First-principles data

In2GaAsSb2 (P-4m2) (at 4 GPa) was studied in r2SCAN, where its lowest optical phonon frequency at Γ (imaginary shown as negative) equals 31.18 cm⁻¹. Within CAM-B3LYP, SrGeN₂O₈ (C2/m) is found to have a lowest optical phonon frequency at Γ (imaginary shown as negative) of 15.54 cm⁻¹. SrPdSb (P6̄m2) ([11̄00] axis strained by +3%, remaining dimensions unchanged) was studied in PBEsol, where its lowest optical phonon frequency at Γ (imaginary shown as negative) equals 90.28 cm⁻¹. LaScZn4 (P6/mmm) was studied in SOGGA11, where its lowest optical phonon frequency at Γ (imaginary shown as negative) equals 108.5 cm⁻¹. Within PBEsol, Co2TaSi3 (P-4m2) is found to have a lowest optical phonon frequency at Γ (imaginary shown as negative) of 173.9 cm⁻¹. VTa₂Nb₂ (C2/m) was studied in r2SCAN, where its lowest optical phonon frequency at Γ (imaginary shown as negative) equals 81.43 cm⁻¹. Within r2SCAN, AlBN2 (P-4m2) (at 5 GPa) is found to have a lowest optical phonon frequency at Γ (imaginary shown as negative) of 447.4 cm⁻¹, a mean κ_lat (T = 300 K) of 121.5 W/m-K, a κL (⊥ c, 300 K) of 131.1 W/m-K, a κL along the c axis at 300 K of 102.5 W/m-K and an average lattice thermal conductivity of the isotopically pure crystal at 300 K of 125.0 W/m-K. LiBaSb (P6₃/mmc) was studied in PET-OMat-S (machine-learned potential), where its lowest optical phonon frequency at Γ (imaginary shown as negative) equals 59.81 cm⁻¹. Within rVV10, Zr₃S₃Se₂Te (Cm) (biaxially strained by +1.5% in the (001) plane, cell otherwise fixed) is found to have a lowest optical phonon frequency at Γ (imaginary shown as negative) of 50.02 cm⁻¹. Within r2SCAN, NaRbBi₂S₄ (C2) is found to have a lowest optical phonon frequency at Γ (imaginary shown as negative) of 39.92 cm⁻¹, a mean high-frequency relative permittivity of 5.726 and a directionally averaged long-wavelength refractive index of 2.393. MgZn₂In₂Se₆ (P1) (biaxially strained by +2% in the (100) plane, cell otherwise fixed) was studied in MACE-MPA-0 (machine-learned potential), where its lowest optical phonon frequency at Γ (imaginary shown as negative) equals 44.15 cm⁻¹. SrCuGe₃ (I4mm) was studied in HSE06, where its lowest optical phonon frequency at Γ (imaginary shown as negative) equals 93.66 cm⁻¹. Within r2SCAN, Au2SnSb (R-3m) (+0.75% biaxial strain in the (11-20) plane) is found to have a lowest optical phonon frequency at Γ (imaginary shown as negative) of 77.29 cm⁻¹. GeHgSe2 (R3m) was studied in r²SCAN+rVV10, where its lowest optical phonon frequency at Γ (imaginary shown as negative) equals 34.67 cm⁻¹. Within PBEsol, HfSi₆C₂Ge₅ (R3m) is found to have a lowest optical phonon frequency at Γ (imaginary shown as negative) of 29.88 cm⁻¹. Within PBEsol, ScYSe₃ (P2₁/m) (lattice parameters set to ScBiSe₃ values) is found to have a lowest optical phonon frequency at Γ (imaginary shown as negative) of 40.36 cm⁻¹. Within PBEsol+D3(BJ)-ATM, MgGa2Se4 (P-42m) is found to have a lowest optical phonon frequency at Γ (imaginary shown as negative) of 71.82 cm⁻¹, a mean high-frequency relative permittivity of 7.155 and a directionally averaged long-wavelength refractive index of 2.675. InAlSb₂ (P3m1) ((0001) in-plane biaxial strain of -2.25%) was studied in r2SCAN, where its lowest optical phonon frequency at Γ (imaginary shown as negative) equals 39.17 cm⁻¹, its mean κ_lat (T = 300 K) equals 15.76 W/m-K, its κL (⊥ c, 300 K) equals 16.90 W/m-K, its κL along the c axis at 300 K equals 13.49 W/m-K and its average lattice thermal conductivity of the isotopically pure crystal at 300 K equals 15.90 W/m-K. Within PBEsol, Sn₆Si₃Ge (R3m) (-0.5% strain applied along the [112̄0] axis) is found to have a lowest optical phonon frequency at Γ (imaginary shown as negative) of 29.15 cm⁻¹. Within PET-MAD-S 1.6+D3(BJ) (machine-learned potential), ZnI2 (P-3m1) (on the lattice of ZnAt2) is found to have a lowest optical phonon frequency at Γ (imaginary shown as negative) of 53.25 cm⁻¹. LiZn₂GaS₄ (I4̄2m) was studied in LDA, where its lowest optical phonon frequency at Γ (imaginary shown as negative) equals 100.5 cm⁻¹. In experiments on unstrained CuBiS2 (Pnma), the thermal conductivity is 0.5 W/(m K) (300 K). CuBiS₂ (Pnma) (-1.6% strain applied along the [001] axis) was studied in PBEsol, where its lowest optical phonon frequency at Γ (imaginary shown as negative) equals 25.43 cm⁻¹, its mean κ_lat (T = 300 K) equals 2.716 W/m-K and its average lattice thermal conductivity of the isotopically pure crystal at 300 K equals 2.720 W/m-K. Zn3S2Se (P3m1) (+3% biaxial strain in the (0001) plane) was studied in PBEsol, where its lowest optical phonon frequency at Γ (imaginary shown as negative) equals 58.56 cm⁻¹, its mean κ_lat (T = 300 K) equals 13.94 W/m-K, its κL (⊥ c, 300 K) equals 14.71 W/m-K, its κL along the c axis at 300 K equals 12.41 W/m-K and its average lattice thermal conductivity of the isotopically pure crystal at 300 K equals 14.52 W/m-K. CaY2SnO6 (R3) (+3% biaxial strain in the (10-10) plane) was studied in HSE06, where its lowest optical phonon frequency at Γ (imaginary shown as negative) equals 138.6 cm⁻¹.